L12 Co3Ta by AM05 => cell volume per atom 11.5 Å³/atom [experiment: volume = 12.36 Å³/atom (diffraction)]
V2CP MAX phase by LAK => heat of formation -0.73 eV per atom
CsKAgScCl6 (F-43m) by optB88-vdW (remark: doubtful) => average electron effective mass 2.89 m0
Ge3N4 (I-43d), -1.5% (111) biaxial strain by DFT (r2SCAN) => calculated E_gap 2.63 eV
InGaN2 (P-4m2) by revPBE => cell volume per atom 14.2 Å³/atom
Pd5B (palladium boride) (I4/mmm) by r2SCAN+rVV10 => cell volume per atom 13.9 Å³/atom
2H-SiGe by GFN1-xTB (tight binding) => shear modulus (VRH average) 38.13 GPa, E_VRH 97.93 GPa, energy per atom referenced to the Pmc21 structure 28.30 meV atom⁻¹
NaMnO2 (P-1) by PBE+U => maximum local spin moment 3.779 μB [experiment: ordered moment = 2.92 μB (for Mn, neutron powder diffraction)]
CuSbC2O6 (R-3), under 4.5 GPa by DFT-PBEsol (remark: doubtful) => average electron effective mass 1.71 m0
intermetallic Ir2PtNi (Pmmm) by DFT-PBEsol => heat of formation 0.08 eV per atom
intermetallic Pd3Al (Pm-3m) by PET-OMat-S (machine-learned potential) (remark: without LO-TO splitting) => top zone-centre optical mode 225 cm-1
1T-PtSe2, +2% (0001) biaxial strain by vdW-DF-cx => electronic DOS in a window of about ±0.2 eV centered on the Fermi energy 0.256 states/eV per atom, E(ε) − E(0) 7.888 meV atom⁻¹, direction-averaged in-plane stress σip (positive for tension) 3.058 GPa
dhcp Al by DFT-PBEsol => lowest optical phonon frequency at Γ (imaginary shown as negative) 85.50 cm-1
HfZrO4 (hafnium zirconium oxide) (I4_1/a) by RPBE => energy per atom referenced to the P21 structure 46.04 meV atom⁻¹
CsKNO8I (I-4m2) by DFT-PBE => cell volume per atom 19.5 Å³/atom
La2Ni4Zn3Ge3 (lanthanum nickel zinc germanide) (P6/mmm), +2.4% (0001) biaxial strain by DFT-PBE => electronic DOS in a window of about ±0.4 eV centered on the Fermi energy 0.585 states/eV per atom